First-principles data

* SrAuP in P-6m2, (11-20) surface, 8.6 Å film: HSE06 calculated E_gap 0.79 eV
* orthorhombic Zr6C2O in #58: HSE06 calculated E_gap 0.00 eV
* rhombohedral ZnIn4P4S in #160: HSE06 calculated E_gap 1.38 eV
* (001) tetragonal Ba2HfS2Se2 surface in #139, thickness t = 16.2 Å: sX-LDA calculated E_gap 0.96 eV
* AgHgSI in Pmma: HSEsol calculated E_gap 2.16 eV
* (100) tetragonal Rb2AgAuH6 surface in #139, thickness t = 5.8 Å: HISS calculated E_gap 4.26 eV
* orthorhombic Cu3Ag3Sn2 in #25: BLYP calculated E_gap 0.00 eV
* (100) orthorhombic Cu2GeS3 surface in #36, thickness t = 11.0 Å: HSE06 calculated E_gap 1.99 eV; vs experimental value: bulk Cu2GeS3 (Cc): band gap = 1.65 eV (powder, 295 K, quantum-efficiency edge)
* rhombohedral HfPd3 in #166: HSE06 calculated E_gap 0.00 eV
* PdZrAs2, film, in (100) orientation,, ~8 Å thick, indexed on the ordered crystal's axes, outermost Pd replaced by Pt: HSE06 calculated E_gap 0.00 eV
* (10-10) rhombohedral Mg3VRh4 surface in #166, thickness t = 3.7 Å: HSE06 calculated E_gap 0.00 eV
* tetragonal Zr4GaSi in #124: r2SCAN+SOC calculated E_gap 0.00 eV
* (010) orthorhombic Ta3Nb2Fe surface in #65, thickness t = 13.5 Å: r²SCAN calculated E_gap 0.00 eV
* rhombohedral Tl2ZrBr6 in #148: DD-r2SCANH calculated E_gap 4.29 eV
* (100) tetragonal PtAg3 surface in #139, thickness t = 4.0 Å: HSE06 calculated E_gap 0.00 eV
* Ca2BiF in P4/nmm, (001) surface, 8.8 Å film: HSE06 calculated E_gap 1.50 eV
* (100) tetragonal SmRh2Ge2 surface in #139, thickness t = 4.1 Å: HSE06 calculated E_gap 0.00 eV
* Mg4ScRh5 in P4/mmm, (110) surface, 4.4 Å film: HSE06 calculated E_gap 0.00 eV
* TiNiGa in P-62m: r²SCAN calculated E_gap 0.00 eV
* (001) monoclinic SrNi2In2 surface in #12, thickness t = 9.6 Å: HISS calculated E_gap 0.00 eV
* rhombohedral Sr2NH in #166: HISS calculated E_gap 3.13 eV
* Ni2CuIn in I-4m2, (100) surface, 7.5 Å film: HSE06 calculated E_gap 0.00 eV
* monoclinic NbMo4SSe9 in #8, ultrathin sheet, thickness of 2 layers: HSE12s calculated E_gap 0.00 eV
* (11-20) trigonal RuTlTeO6 surface in #149, thickness t = 5.3 Å: HSE06 (remark: doubtful) calculated E_gap 0.93 eV